crystal & space group & system & experimental value & functional & result \\
\hline
cinnabar-type HgSe & P3221 & - & HgSe (F-43m): volume 27.98 Å³/atom (diffraction) & PBE+D3(BJ) & mean atomic volume 25.8 A^3/atom \\
C15 MgZn2 & Fd-3m & - & MgZn2 (MgZn2 type (C14), P63/mmc): formation enthalpy -32.7 kJ/mol (298 K) & SevenNet-0 (machine-learned potential) & E_f -0.12 eV atom⁻¹ \\
SrAl₂Si₂ & P-3m1 & under uniaxial strain of -1% in the [0001] direction & - & DFT (PBE) & N(E) within ~0.2 eV of EF 0.137 states/eV per atom; strain energy Es 0.713 meV/atom; uniaxial normal stress (compression negative) -0.928 GPa \\
STO (SrTiO₃) & P4/mbm & +1.6% biaxial strain parallel to (110), zero out-of-plane strain & unstrained SrTiO3 (Pm-3m): band gap 3.2 eV (bulk) & GLLB-SC & calculated electronic band gap 3.81 eV \\